Computed values

r²SCAN+rVV10 run on Mg2CuAgSb2 (space group I-4c2, #120) finished: bulk modulus = 70 GPa
Boltzmann equation in r²SCAN run on Zn2Sn2AsP3 (space group C2, #5) finished: share of the lattice thermal conductivity that is tunnelling between modes at 300 K by the Boltzmann equation in r2SCAN = 0.27 %, ratio of the best direction's lattice thermal conductivity to the worst's at 300 K by the Boltzmann equation in r2SCAN = 1.11, lattice thermal conductivity in its worst direction at 300 K by the Boltzmann equation in r2SCAN = 24.44 W/(m K), mean width of the phonons, as a share of their frequency, at 300 K by the Boltzmann equation in r2SCAN = 0.62 %, mean lattice thermal conductivity at 300 K by the Boltzmann equation in r2SCAN = 25.61 W/(m K) [lab value: ZnSnP1.5As0.5 (alloy, I-42d): thermal conductivity 2.2 W/(m K) (300 K, flash thermal diffusivity)]